Computed values

formula; space group; case; functional; EA [eV]; lab value
NaNiO2 (sodium nickelate); Pmmn; (0 1 0) surface, 9.0 Å film; DFT-r2SCAN; 3.92; -
(1 1 0)-oriented RhSrKH6 surface; F-43m; 8.1 Å film; DFT-r2SCAN; 1.91; -
ZrSe2 (zirconium(IV) selenide); Pca2_1; (1 0 0) surface, 6.7 Å film; rev-vdW-DF2; 3.67; ZrSe2 (P-3m1): electron affinity 5.02 eV ((001) face, photoemission threshold minus known band gap)
(11-20)-oriented Pb2SeTe surface; R3m; 8.7 Å film; DFT-HSE06; 3.21; -
Ga4NPAs2; I-42m; (100) surface, 13.3 Å film; AM05; 4.39; -
(0 1 0)-oriented Bi2FeF8 surface; C2/m; 7.3 Å film; HISS; 2.86; -
SrZrO3; C2/c; (110) surface, 11.1 Å film; optB86b-vdW; 2.78; -
RbSnCl3 (rubidium trichlorostannate); P2_1/m; (1 0 0) surface, 5.5 Å film; DFT-PBEsol; 3.07; -
CuB2C8N8 (copper(II) tetracyanidoborate); C2/m; isolated sheet, 1 layer; HSEsol; 6.07; -
(1 0 1)-oriented Hg2SiS4 surface; I-42m; 15.1 Å film; DFT-r2SCAN; 4.64; -
HfCdF6; -; slab model of the (001) surface, about 8 Å thick, with Br for the outermost F; optPBE-vdW; 4.91; -
MnPbBr4; P2/m; isolated sheet, 1 layer; r²SCAN+rVV10; 3.61; -